Compound & Symmetry & System & Method & Atomic volume [Å3/atom] & measured \\
\hline
CdAg$_{2}$SiSe$_{4}$ & #31 & - & PET-OMat-S (machine-learned potential) & 26.5 & - \\
Ga3N2As & P3m1 & +1% biaxial strain in the (10-10) plane & HSEsol & 14.5 & - \\
elpasolite YNaCs$_{2}$F$_{6}$ & #225 & - & PBEsol & 18.3 & - \\
c-BP & - & - & PET-OMat-S (machine-learned potential) & 11.7 & volume 11.68 Å³/atom (diffraction) \\
Cr$_{3}$Sr$_{2}$As$_{2}$O$_{2}$ & #119 & at 8 GPa & r²SCAN & 15.5 & - \\
Ga3AlN4 & I-42m & -4.5% uniaxial strain along [001] & GFN1-xTB (tight binding) & 12.6 & - \\
AlRhZrCa & #216 & - & B3LYP & 18.8 & - \\
Pt$_{2}$ScYMg & #119 & biaxial ε$_{∥}$ = +0.5%, (001) plane & PBEsol & 20.4 & - \\
MoP2 & C2/m & +1.5% biaxial strain in the (001) plane & HSE06 & 14.6 & - \\
ordered SnS$_{0.25}$Se$_{0.5}$Te$_{0.25}$ & #123 & - & BEEF-vdW & 29.5 & - \\
δ-TiN & - & - & r²SCAN & 9.5 & volume 9.51 Å³/atom (diffraction) \\
MoCr$_{2}$V$_{2}$ & #38 & - & MACE-MPA-0 (machine-learned potential) & 13.2 & - \\